First-principles data

HSE06 predicts that InGeTe [R-3m] has a volume of 33 Å³ per atom.
r²SCAN+rVV10 gives Sc3CuO [R-3c] a volume of 16 Å³ per atom.
r²SCAN+rVV10 gives Ni2BiTe [P-6m2] a volume of 18 Å³ per atom.
r2SCAN gives RbHoO2 [R-3m] a volume of 17 Å³ per atom. In the lab, RbHoO2 (R-3m) shows a volume of 16.76 Å³/atom (diffraction).
r²SCAN+rVV10 gives PbTeSe3 [Pnma] a volume of 28 Å³ per atom.
r2SCAN gives Co4Ga3Ge [Im-3m] (no spin) a volume of 12 Å³ per atom.
r²SCAN+rVV10 predicts that CuScSnS3 [Cmc2_1] has a volume of 20 Å³ per atom.
r²SCANh predicts that Hf8Si(CN2)3N10 [P-3m1] has a volume of 13 Å³ per atom.
r2SCAN gives Ti3Re2Al [P4/mmm] a volume of 15 Å³ per atom.
r2SCAN predicts that Nd3HoO6 [R-3] has a volume of 17 Å³ per atom.
r²SCAN+rVV10 predicts that aluminium sulphide [Cc] (no spin) has a volume of 21 Å³ per atom.
r2SCAN predicts that LiCrTiO4 [Imma] has a volume of 10 Å³ per atom.
r²SCAN+rVV10 gives CsAuSnTe3 [C2/m] a volume of 39 Å³ per atom.
r2SCAN gives TaRuSi [Ima2] a volume of 15 Å³ per atom.
r2SCAN predicts that YPd4Si2 [P4_2/mnm] has a volume of 16 Å³ per atom.
r²SCAN+U predicts that delafossite cuprous ferrite [R-3m] has a volume of 11 Å³ per atom. When it is measured, the volume is 11.41 Å³/atom (diffraction).